Calculated properties

With PET-MAD-S 1.6 (machine-learned potential), we obtain for CdHg5S2Se4 in P1 a volume of 28 Å³/atom.
With r2SCAN+D3(BJ)-ATM, we obtain for KSrRhH6 in F-43m a volume of 13 Å³/atom.
With GGA-PBEsol, we obtain for RuSn2 in I4/mcm a volume of 19 Å³/atom. Experiment gives RuSn2 (I4/mcm) a volume of 19.37 Å³/atom (diffraction).
Calculations on greenockite (cadmium sulphide) (+2% strain applied along the [11-20] axis) with Stillinger-Weber (force field) yield a volume of 25 Å³/atom. Experiment gives unstrained CdS (P63mc) a volume of 25.12 Å³/atom (diffraction).
Calculations on In3NAs2 in #156 (+3% strain applied along the [0001] axis) with SevenNet-0 (machine-learned potential) yield a volume of 25 Å³/atom.
With r2SCAN meta-GGA, we obtain for InAl3P2Sb2 in #160 (under biaxial strain of +0.5% in the (0001) plane) a volume of 26 Å³/atom.
With TM, we obtain for Cd2Be2SSe3 in P3m1 a volume of 21 Å³/atom.
Calculations on Hg3ZnSe3Te in #6 with r2SCAN+SOC yield a volume of 29 Å³/atom.
Calculations on KInF2Cl2 in P4/mmm with HSE06 hybrid DFT yield a volume of 24 Å³/atom.
With MACE-MPA-0 (machine-learned potential), we obtain for Ga4In2PSb5 in #156 (under biaxial strain of +1.2% in the (11-20) plane) a volume of 31 Å³/atom.
Calculations on Y2Ru2Zn in #71 with r2SCAN+rVV10 yield a volume of 20 Å³/atom.
With optB88-vdW, we obtain for SrRuRhAs2 in #119 a volume of 20 Å³/atom.